Computed values

Crystal, Symmetry, Case, experiment, Method, Remark, Result
antiperovskite Sc3InN, Pm-3m, -1% uniaxial strain along [111], unstrained Sc3InN (Pm-3m): a = 4.45 Å (powder), DFT-r2SCAN, -, lattice constant a 4.445 Å; density 4.985 g/cm³; mean distance to the nearest neighbour 2.404 Å; shortest distance from Sc to its first shell of neighbours 2.223 Å; longest distance from Sc to its first shell of neighbours 2.223 Å; mean transverse strain 0.184 %
Ge3HfO8, "C2/m, #12", -, -, HSE06+BSE, -, refractive index at 589 nm with excitons 2.059
Mg4Rb2KCsP4, "I4mm, #107", biaxially strained by -1% in the (100) plane, -, DFT-PBEsol, without LO-TO splitting, highest zone-center phonon 339 cm-1
AuRbCs2C4N4, "Cc, #9", -, -, DFT-HSE06, -, formation energy -0.17 eV/atom
LiAcPH, P4/nmm, -, -, SevenNet-0 (machine-learned potential), -, shear modulus (Hill average) 29.54 GPa; Young's modulus (Hill average) 76.05 GPa; elastic constant C11 110.7 GPa; elastic constant C12 29.02 GPa; elastic constant C13 49.79 GPa; elastic constant C33 65.56 GPa
Pb6CdSTe6, R3m, +1.5% biaxial strain in the (0001) plane, -, MACE-MPA-0 (machine-learned potential), -, volume 33.7 Å³/atom
HfTaSi, Ima2, -, -, DFT (LDA), -, volume 16.5 Å³/atom
MgCaBaTe3, "Cmcm, #63", -, -, MVS, -, calculated band gap 2.21 eV